Simulation summary

r2SCAN meta-GGA gives ordered Cd0.6Hg0.4Te (space group Imm2) a lowest optical phonon at the zone centre (negative if imaginary) of 18.91 cm⁻¹, a mean lattice thermal conductivity at 300 K of 1.184 W/(m K) and a mean lattice thermal conductivity at 300 K with a single isotope of each element of 1.188 W/(m K). PET-OMAD-S (machine-learned potential) gives AgO2Sc (space group P63/mmc) (biaxial ε_∥ = -0.5%, (0001) plane) an energy relative to the unstrained cell of 0.494 meV/atom and a mean in-plane stress, positive in tension of -1.180 GPa. DFT (PBEsol) predicts that OSc6 (space group P-31m) (P = 1.5 GPa) has a lowest optical phonon at the zone centre (negative if imaginary) of 155.1 cm⁻¹. DFT (PBEsol) predicts that HfNZr3 (space group Pm-3m) (remark: without LO-TO splitting) has a highest zone-center phonon of 502 cm-1. HSE06 hybrid DFT gives BiIn2SbSn2 (space group P-4m2) (remark: doubtful: the cells may differ in a second way, such as a distortion that only some of them made, so their differences needn't come from the stated change) a highest zone-centre vibration of the computed cell of 107.8 cm⁻¹. vdW-DF3-opt2 gives HfO6PbSc2 (space group R3) an electron effective mass of 1.07 m_e. r2SCAN meta-GGA gives HfMgPtZn (space group F-43m) a lattice constant a of 6.463 Å, a density of 11.40 g/cm³, a mean distance to the nearest neighbour of 2.799 Å, a shortest distance from Zn to its first shell of neighbours of 2.799 Å and a longest distance from Zn to its first shell of neighbours of 2.799 Å. In the lab, AlSb (F-43m) shows a volume of 28.86 Å³/atom (diffraction). DFT (PBEsol) predicts that aluminum antimonide (AlSb) (space group P63/mmc) has a volume of 23.1 Å³/atom. SOGGA predicts that RuCo4Al5 (space group P4/mmm) has a volume of 11.6 Å³/atom. HISS predicts that Ag2Br3IK6 (space group C2) has an elastic Debye temperature of 142.3 K. r2SCAN meta-GGA predicts that Rb2NaAgTiTe4 (space group C222) (remark: doubtful) has a mean electronic relative permittivity of 4.938 and a long-wavelength refractive index (mean over directions) of 2.222. PET-MAD-S 1.6 (machine-learned potential) gives AgHg2InSe3Te (space group Cm) a volume of 30.2 Å³/atom. Measurements on SnO2 (P42/mnm) find a band gap of 3.5 eV (n-type electrode). r2SCAN meta-GGA gives tetragonal rutile tin dioxide (biaxial ε_∥ = +0.75%, (100) plane) a calculated band gap of 1.68 eV. As measured, unstrained Ni3Ta (I4/mmm) has a volume of 12.26 Å³/atom (diffraction). PET-OMat-S (machine-learned potential) gives D022 Ni3Ta (biaxial ε_∥ = +2.4%, (100) plane) a volume of 12.5 Å³/atom. LAK predicts that Ra2TlTaO6 (space group Fm-3m) has a formation energy of -2.66 eV/atom. DFT (PBEsol) gives Pb5SSeTe3 (space group Cm) an elastic Debye temperature of 192.6 K. MACE-MPA-0 (machine-learned potential) gives AgMg4Zn (space group Cmmm) a formation energy of -0.10 eV/atom. r2SCAN meta-GGA predicts that Cd2ZnZr2 (space group I4/mmm) (fixed Mg2Zr2Zn cell) has a mean distance to the nearest neighbour of 2.978 Å and a mean distance from the Cd site to its 12 nearest neighbours of 3.130 Å. HSE06 hybrid DFT predicts that AgRu7 (space group P4/mmm) has a formation energy of 0.27 eV/atom. SevenNet-l3i5 (machine-learned potential) gives CoF6Pt (space group R-3) (biaxial ε_∥ = -0.8%, (10-10) plane) a lowest optical phonon at the zone centre (negative if imaginary) of 106.1 cm⁻¹. SevenNet-l3i5 (machine-learned potential) predicts that Fe2Ga (space group I4/mcm) has a lowest optical phonon at the zone centre (negative if imaginary) of -76.67 cm⁻¹. r2SCAN meta-GGA predicts that In2GaAlSb2P2 (space group P1) (remark: doubtful) has a mean electronic relative permittivity of 11.41 and a long-wavelength refractive index (mean over directions) of 3.377. r2SCAN meta-GGA predicts that Pt2RuSc3 (space group P4/mmm) has a density of states within about 0.2 eV of the Fermi level of 0.332 states/eV per atom, a Drude plasma energy (mean over directions) of 4.957 eV, a Drude plasma energy (in the basal plane) of 5.419 eV, a Drude plasma energy (along c) of 3.874 eV, a resistivity times mean free path, ρλ (mean over directions) of 14.82 10⁻¹⁶ Ω m² and a resistivity times mean free path, ρλ (in the basal plane) of 12.31 10⁻¹⁶ Ω m². DFT (PBEsol) gives ordered Ga0.8Al0.2N (space group Imm2) a formation energy of -0.75 eV/atom.